When pyrochlore LHO [#227] is calculated with r2SCAN (remark: doubtful: it includes the strain energy of another functional's geometry), the formation energy from the elements is -3.95 eV per atom.
When ZrMoS4 [#51] is calculated with PBE+D3(BJ), the formation energy from the elements is -1.13 eV per atom.
When ZnBi2Te4 [R-3m] is calculated with PBE (remark: doubtful: it includes the strain energy of another functional's geometry), the formation energy from the elements is -0.21 eV per atom.
We ran PBE on ScZnInO4 [R3m] and found that its formation energy from the elements is -2.18 eV per atom.
When Sn2GeSb6S3Te9 [#8] is calculated with r²SCAN+rVV10+SOC (remark: doubtful: it includes the strain energy of another functional's geometry), the formation energy from the elements is -0.17 eV per atom.
Experimentally, AlN (P63mc) has a formation enthalpy of -76.5 kcal/mol (298 K). When wurtzite AlN [P63mc] is calculated with SevenNet-0+D3(BJ) (machine-learned potential), the formation energy from the elements is -1.54 eV per atom.
We ran SevenNet-l3i5 (machine-learned potential) on Ca2NbTiO6 [#123] and found that its formation energy from the elements is -2.86 eV per atom.
When HfPdSi [#62] is calculated with LDA (remark: doubtful: it includes the strain energy of another functional's geometry), the formation energy from the elements is -1.04 eV per atom.
We ran MACE-MPA-0 (machine-learned potential) on ScLuO3 [C2/m] and found that its formation energy from the elements is -3.68 eV per atom.
When Sn3Si3Ge2 [#1] is calculated with r2SCAN, the formation energy from the elements is 0.29 eV per atom.
We ran PBE on RuVO4 [#65] (remark: doubtful: it includes the strain energy of another functional's geometry) and found that its formation energy from the elements is -1.63 eV per atom.
When SrHfZn4Sb4 [#10] is calculated with PBE (remark: doubtful: it includes the strain energy of another functional's geometry), the formation energy from the elements is -0.20 eV per atom.
When AlIn3P2AsSb [#8] is calculated with PBEsol, the formation energy from the elements is -0.18 eV per atom.
Experiment gives LiNbO3 (rhombohedral, R3c) a formation enthalpy of -1342 kJ/mol (powder, 298 K, oxide melt solution calorimetry with thermochemical cycle). When ilmenite-type lithium metaniobate [#148] is calculated with PBEsol (remark: doubtful: it includes the strain energy of another functional's geometry), the formation energy from the elements is -2.51 eV per atom.
When TaNbC2 [#123] is calculated with PBEsol, the formation energy from the elements is -0.66 eV per atom.
When SrNi2As2 [#139] is calculated with PBEsol, the formation energy from the elements is -0.69 eV per atom.
We ran PET-OMAD-S (machine-learned potential) on Ga2NAs [R3m] and found that its formation energy from the elements is -0.12 eV per atom.
We ran r²SCAN+D3(BJ)-ATM on copper thiogallate [#31] and found that its formation energy from the elements is -0.69 eV per atom.
We ran r2SCAN on CaFCl [#194] and found that its formation energy from the elements is -3.45 eV per atom.
We ran SevenNet-l3i5+D3(BJ) (machine-learned potential) on HfZrTi2O8 [P-1] and found that its formation energy from the elements is -3.24 eV per atom.
When a nanosheet of 4Hc-tantalum(IV) selenide (1 ML) is calculated with MACE-MPA-0 (machine-learned potential) (remark: doubtful: it includes the strain energy of another functional's geometry), the formation energy from the elements is -0.82 eV per atom.
We ran PBE on SnGeSiN4 [#11] (remark: doubtful) and found that its formation energy from the elements is -0.21 eV per atom.
When W2Ti2S5Te3 [#8] is calculated with PBE+D3(BJ), the formation energy from the elements is -0.79 eV per atom.
When a nanosheet of InGaS2 [#160] (1 ML) is calculated with LDA, the formation energy from the elements is -0.64 eV per atom.